Ti substituting for Zr in HfZrVN3 in P3m1 (1 in 4) was studied in GGA-PBEsol, where its near-E$_{F}$ spin polarization equals 1.78 %, its total spin magnetic moment of the cell equals 0.382 μ_B and its maximum spin magnetic moment on a single atom equals 0.639 μ_B.
As measured, Ge (Fd-3m) has a volume of 22.64 Å³/atom (298 K, diffraction). diamond-cubic Ge in Fd-3m was studied in GFN1-xTB (tight binding), where its V/N equals 24 Å^3/atom.
Within GGA-PBE, the ordered In$_{0.5}$Ga$_{0.25}$Al$_{0.25}$N (11$\bar{2}$0) surface in P3m1, #156 (t$_{film}$ = 5.1 Å) is found to have a mean NN distance of 1.966 Å, an extent of the slab's atomic coordinates along the surface normal of 3.800 Å and a separation of the closest pair of atoms of 1.813 Å.
Within r²SCAN, MoP$_{2}$ in C2/m, #12 is found to have a near-Fermi-level density of states (DOS, window half-width ≈ 0.2 eV) of 0.203 states/eV per atom.
A two-dimensional (2D) nanosheet of ordered InTe$_{0.25}$Se$_{0.25}$S$_{0.5}$ in Pm, #6 (1 monolayer) was studied in DFT-LDA, where its calculated minimum direct band gap equals 1.313 eV.
Within GGA-PBEsol, ordered In$_{0.5}$Ga$_{0.5}$AlO$_{3}$ in R3, #146 (remark: doubtful: it includes the strain energy of another functional's geometry) is found to have a formation energy per atom of -2.4 eV per atom.
Within r2SCAN+D4, the Na$_{3}$I$_{2}$Br (11$\bar{2}$0) surface in P$\bar{6}$m2, #187 (t$_{film}$ = 4.3 Å) is found to have an electron affinity of 2.1 eV.
Within GGA-PBE, an iron dopant on a zinc site in wurtzite ZnSe in P6$_{3}$mc, #186 (12.5% Fe doping, +2% biaxial strain in the (0001) plane) is found to have a total spin magnetic moment of the cell of 4 μ_B and a maximum spin magnetic moment on a single atom of 3.304 μ_B.
In the lab, Sb2Se3 (Pnma) shows an electron affinity of 4.15 eV. A two-dimensional (2D) nanosheet of rhombohedral Sb$_{2}$Se$_{3}$ (1 monolayer) was studied in r2SCAN+D3(BJ), where its electron affinity equals 4.8 eV.
The (110) surface of GeSiO4 in C2221 (15.2 Å film) was studied in r²SCAN (remark: doubtful: it includes the strain energy of another functional's geometry), where its surface energy equals 1.0 J m-2.
Within PBE+D3(BJ), Li4TeSeO8 in Amm2 is found to have a harmonic mean of the directional hole effective masses of 2.437 m₀.
The (110) surface of Ti2CuAl in Pmmm (6.9 Å film) was studied in r²SCAN, where its electron work function equals 4.3 eV.
Pb3CdSe2Te2 in C2/m was studied in r²SCAN, where its V/N equals 30 Å^3/atom.
Experimentally, HfC (phase not stated) has a mean surface energy of 2.13 J/m² (1723 K, multiphase equilibrium). Within r²SCAN, the rock-salt HfC (001) surface in Fm$\bar{3}$m, #225 (t$_{film}$ = 20.9 Å) (remark: doubtful: it includes the strain energy of another functional's geometry) is found to have a surface energy of 1.9 J m-2.
Ti2Nb2C3N in I4/mmm was studied in GGA-PBEsol, where its near-Fermi-level density of states (DOS, window half-width ≈ 0.4 eV) equals 0.325 states/eV per atom and its formation energy referenced to the P4/mmm phases of TiNbN$_{2}$ and TiNbC$_{2}$ equals -36.90 meV atom⁻¹.
LaFeSi in P4/nmm was studied in GGA-PBE (remark: doubtful: it includes the strain energy of another functional's geometry), where its formation energy per atom equals -0.5 eV per atom.
When BaTe (cubic, Fm-3m) is measured, the electron affinity is 1.43 eV (298 K). the NaCl-type BaTe (110) surface (t$_{film}$ = 7.4 Å) was studied in HSE, where its electron affinity equals 2.4 eV.
In experiments on Y2O3 (bixbyite, Ia-3), the band gap is 5.5 eV. Y$_{2}$O$_{3}$ in R$\bar{3}$c, #167 was studied in HSE06@PBE, where its calculated band gap equals 6.1 eV.
Within GFN1-xTB (tight binding), B$_{4}$P$_{2}$AsBi in Pmm2, #25 is found to have a V/N of 14 Å^3/atom.
A zirconium dopant on a thorium site in ThCr$_{2}$Si$_{2}$ in I4/mmm, #139 (sublattice concentration 1/5) was studied in GGA-PBEsol, where its lattice parameter a equals 3.951 Å, its cell parameter along the c axis equals 10.43 Å, its average bond length at the dopant site (16 nearest neighbors) equals 3.141 Å and its atomic volume change ΔΩ/Ω$_{0}$ equals -2.956 %.
An antimony dopant on a selenium site (next to 3 Hg and 1 Zn) in ordered Hg$_{0.5}$Zn$_{0.5}$Se in P3m1, #156 (sublattice concentration 1/16) was studied in r²SCAN, where its lattice parameter a equals 4.154 Å, its cell parameter along the c axis equals 14.06 Å, its average bond length at the dopant site (4 nearest neighbors) equals 2.666 Å and its atomic volume change ΔΩ/Ω$_{0}$ equals 0.640 %.
The (110) surface of TiTaSi4 in F222 (8.3 Å film) was studied in GGA-PBE, where its electron work function equals 4.2 eV.
A two-dimensional (2D) nanosheet of HfSnS$_{4}$ in C2/m, #12 (layer count 2) was studied in rev-vdW-DF2 (remark: doubtful: the k-points may have missed a band edge, or a crossing of bands), where its electron affinity equals 6.5 eV.
Mg3Zn2O5 in C2/m was studied in GGA-PBEsol, where its conduction-band effective mass equals 0.29 m₀.